First-principles data

Co₃Cd₂ (space group P4/mmm) by r2SCAN → net magnetic moment μ 1.04 μB/atom
Al₆NP₄As (space group P3m1) by r2SCAN → average volume per atom 19.1 Å^3/atom
Sb10Te3 (space group R-3m), on the lattice of Bi10Te3 by r²SCAN+D3(BJ) → mean NN distance 3.020 angstrom, first-shell ⟨d⟩ at the Sb site 3.031 angstrom
Hf6CN5 (space group C2/m), -2.4% uniaxial strain along [010] by PBEsol → distance from Hf to its farthest first-shell neighbor 2.288 angstrom, mean lateral strain ε_lat 0.637 %
PbSnO₃ (space group R-3) by DD-RSH-CAM → theoretical smallest valence-to-conduction band gap at the same k-point 4.906 eV [measured: PbSnO3 (Fd-3m): band gap 2.8 eV (powder, UV-vis diffuse reflectance)]
Rb2K2ZnBi2 (space group R-3m) by HSE06 → average volume per atom 48.0 Å^3/atom
YPd5Al4 (space group P4/mmm), +1.5% uniaxial strain along [100] by vdW-DF2 (remark: doubtful) → electronic DOS in a window of about ±0.2 eV centered on the Fermi energy 0.399 states/eV per atom
Mg₂Pb₃S₃Se₂ (space group Imm2), at p = 4 GPa by PBEsol → mh* (harmonic average over directions) 0.222 m₀
GaNbO₄ (space group Cmmm) by HSE06 → elastic Debye temperature θD 646.6 K
wolframite-type NiMoO4 (space group P2/c), -3% biaxial strain in the (001) plane, other dimensions held by PBEsol → net magnetic moment μ 0.32 μB/atom
Zr3CN2 (space group P63/mmc) by WC → electronic DOS in a window of about ±0.4 eV centered on the Fermi energy 0.268 states/eV per atom
Ba₆MgHg (space group I4/mmm) by HSE03 → electronic DOS in a window of about ±0.2 eV centered on the Fermi energy 1.189 states/eV per atom, Voigt–Reuss–Hill shear modulus 7.70 GPa, Young's modulus (Voigt–Reuss–Hill average) 18.75 GPa, elastic stiffness constant C11 21.10 GPa, elastic stiffness constant C12 7.26 GPa, elastic stiffness constant C13 6.86 GPa
VNbWRu₃ (space group P4mm) by TM → average volume per atom 14.6 Å^3/atom
MnFeNi4Ga2 (space group P4/mmm), +2% uniaxial strain along [001] by SevenNet-0 (machine-learned potential) → strain energy Es 0.585 meV per atom, uniaxial tensile stress (negative in compression) 0.834 GPa
Sc₂H₂IBr₃ (space group P3m1) by HSE06+D3 → theoretical smallest valence-to-conduction band gap at the same k-point 3.174 eV
Be₂Pb₅S₅Se₂ (space group Cm) by SCAN → average electron effective mass 0.57 m₀
Cd4SnSiO8 (space group P2/m), at 4.5 GPa by LAK → theoretical band-gap energy 1.40 eV
RuCo₅Cu₂ (space group P-6m2) by GAM (remark: doubtful: it includes the strain energy of another functional's geometry) → ΔEf 0.17 eV/atom
Ba₆HfTi₃O₁₄ (space group Amm2), at the lattice parameters of Ba₆HfZr₃O₁₄ by PBEsol → average electron effective mass 0.72 m₀
rutile VO₂ (space group P4₂/mnm), parallel (FM) spin order by PBEsol+SOC → net magnetic moment μ 0.33 μB/atom
Ti₃NbC₂N₂ (space group R3m), -4.5% [11-20] uniaxial strain by PBEsol → average volume per atom 9.7 Å^3/atom
Ge₂PbCl₇F (space group Cm) by LDA → theoretical smallest valence-to-conduction band gap at the same k-point 2.059 eV
Mn3Si (space group Fm-3m) by LDA → average volume per atom 10.4 Å^3/atom [measured: volume 11.67 Å³/atom (diffraction)]
AgNi₈In₃ (space group R3m) by PET-OMat-S (machine-learned potential) → Voigt–Reuss–Hill shear modulus 39.87 GPa, Young's modulus (Voigt–Reuss–Hill average) 109.0 GPa, elastic stiffness constant C11 195.3 GPa, elastic stiffness constant C12 110.5 GPa, elastic stiffness constant C13 104.7 GPa, elastic stiffness constant C33 194.1 GPa
Cu2ZnSi2 (space group C2/m), +2% biaxial strain in the (001) plane by HSE06 → theoretical band-gap energy 0.00 eV
Cr₄AlGa (space group Cmmm) by LDA → electronic DOS in a window of about ±0.2 eV centered on the Fermi energy 0.833 states/eV per atom
Sn2Cd3SeTe4 (space group Cm) by evGW0@r²SCAN → theoretical band-gap energy 1.27 eV
PdCu₂Si (space group Amm2) by r2SCAN → theoretical band-gap energy 0.00 eV
Sr₂Pt₃AuSn₄ (space group P-4m2) by r2SCAN → ΔEf -0.80 eV/atom
Pd₂NiIn (space group P4/mmm), at the lattice parameters of Pd₂AuIn by r2SCAN (remark: doubtful: the run may have ended in a false, metastable or unconverged electronic or spin state) → Voigt–Reuss–Hill shear modulus 32.75 GPa, Young's modulus (Voigt–Reuss–Hill average) 85.99 GPa, elastic stiffness constant C11 101.7 GPa, elastic stiffness constant C12 49.40 GPa, elastic stiffness constant C13 68.51 GPa
YLuBi2 (space group P4/mmm) by LDA → average volume per atom 28.7 Å^3/atom
Al₂TaNbO₈ (space group P2) by MACE-MPA-0+D3(BJ) (machine-learned potential) (remark: without LO-TO splitting) → maximum zone-center phonon frequency (no LO-TO splitting) 812 1/cm